Calculated properties

hexagonal AlIn$_3$B$_8$ (space group P6/mmm) / r2SCAN / near-Fermi-level density of states (DOS, window half-width ≈ 0.4 eV) 0.262 states/eV per atom
L10 NiPd (space group P4/mmm) / PBEsol / bulk modulus 209 GPa
Ti2I5Br (space group Cm) / r2SCAN (remark: doubtful) / reciprocal of the direction-averaged inverse hole effective mass 4.295 m₀
orthorhombic AgNi$_3$ (space group Pmm2) / PBEsol / calculated band gap 0.00 eV
hexagonal Ni$_7$Hf (space group P-6m2) / vdW-DF2 / magnetic moment 0.12 Bohr magnetons per atom
monoclinic C$_2$H$_6$Hg (space group P2$_1$/c), under +3.38% shear between [001] and [010] / vdW-DF2 / calculated minimum vertical band gap 4.436 eV
Nb4Mn4Ru4Al3Ga (space group P-43m) / vdW-DF-cx / near-Fermi-level density of states (DOS, window half-width ≈ 0.4 eV) 0.875 states/eV per atom / spin polarization near E$_F$ -57.61 % / largest local spin magnetic moment μ$_{spin}$ 0.925 μB
hexagonal Ti$_5$Ge (space group P-62m) / HISS / near-Fermi-level density of states (DOS, window half-width ≈ 0.2 eV) 0.640 states/eV per atom
orthorhombic cobalt tetraborate (space group Cmcm), moments aligned ferromagnetically / r2SCAN / volume 7.6 Å³/atom
Ni3Sn-type InTi$_3$, (0001) plane strained biaxially by -0.5% / PBEsol+DMFT / max. long-lived d moment (PM state) 0.229 μB / largest instantaneous d-shell magnetic moment 1.692 μB / ratio of the quasiparticle effective mass to the band mass 1.296
triclinic FeSCl$_7$ (space group P1) / rev-vdW-DF2 (remark: doubtful) / electron band mass 4.02 m₀
Rh2Co3 (space group I4/mmm) / PBEsol / volume 11.7 Å³/atom
rhombohedral Mg$_2$SrP$_2$O$_8$ (space group R3m) / PBEsol / volume 11.0 Å³/atom
rhombohedral In$_3$BAs$_4$ (space group R-3m), at p = 6 GPa / PBEsol / near-Fermi-level density of states (DOS, window half-width ≈ 0.2 eV) 0.417 states/eV per atom
Hf4ZnGaN2 (space group P-6m2), +3% uniaxial strain along [11-20], other dimensions held / r2SCAN / mean NN distance 2.391 Å / shortest N nearest-neighbour distance 2.216 Å / longest N bond length in the first coordination shell 2.269 Å
monoclinic GeIn$_2$S$_4$ (space group C2/m) / RPA@r²SCAN / enthalpy of formation -0.60 eV/atom
CdLa2MnO6 (space group R3), R3 order with 57% unlike pairs / HSE06 / enthalpy of formation -2.47 eV/atom
monoclinic InCd$_2$AgSe$_4$ (space group Cm) / mBJ / electron band mass 0.16 m₀
triclinic Ga$_2$AuAgTe$_8$ (space group P-1) / HSE06 (remark: doubtful: it relaxed to a cell whose proportions differ from the given one's by over 8%) / volume 29.5 Å³/atom
trigonal GeIn$_4$STe$_6$ (space group P-3m1) / LDA / near-Fermi-level density of states (DOS, window half-width ≈ 0.4 eV) 0.382 states/eV per atom
Pb2MgZnSe4 (space group Pm) / B1WC / calculated minimum vertical band gap 2.613 eV
cubic Ir$_2$FeIn (space group Fm-3m) / r²SCAN-L / magnetic moment 1.11 Bohr magnetons per atom
tetragonal SrSnO3 (space group I4/mcm), -3.6% uniaxial strain along [110] / revM06 / calculated band gap 6.08 eV; vs experiment: unstrained SrSnO3 (orthorhombic, Pnma): optical gap = 3.88 eV (powder, UV-Vis reflectance)
HgTa2O6 (space group P42/mnm), +3% biaxial strain in the (001) plane, other dimensions held / HSE06 / calculated minimum vertical band gap 3.518 eV / energy difference ΔE with respect to the unstrained lattice 27.22 meV/atom / average in-plane stress (σ$_{xx}$ + σ$_{yy}$)/2 (tensile > 0) 11.07 GPa
trigonal In$_5$CuNi$_4$ (space group P3m1) / PBEsol / enthalpy of formation 0.11 eV/atom
hexachlorobenzene (C$_6$Cl$_6$) / PET-MAD-S 1.6+D3(BJ) (machine-learned potential) / bulk modulus 11 GPa; vs experiment: bulk modulus = 8.4 GPa (experimental value quoted from Vaidya and Kennedy 1971)
cubic CsSbN$_2$ (space group Fd-3m), at p = 4 GPa / vdW-DF-C09 / calculated band gap 0.00 eV
NpTeO5, sheet / HISS / largest local spin magnetic moment μ$_{spin}$ 0.799 μB
trigonal AlPSiS (space group P3m1) / r²SCAN+D3(BJ) / electron band mass 0.52 m₀
Ta2NbRu3 (space group P4/mmm), at 10 GPa / r2SCAN / a-axis lattice constant 3.028 Å / c-axis lattice parameter 10.04 Å / ρ 13.68 g/cm^3 / mean NN distance 2.669 Å / shortest Ru nearest-neighbour distance 2.619 Å / longest Ru bond length in the first coordination shell 3.174 Å
monoclinic Al$_2$PtSr (space group P2$_1$/m) / r2SCAN / average distance from the Pt site to its 6 nearest neighbors 2.562 Å
tetragonal Ir$_4$LaCaAs$_4$ (space group P4/mmm) / LDA (remark: doubtful: it includes the strain energy of another functional's geometry) / enthalpy of formation -0.60 eV/atom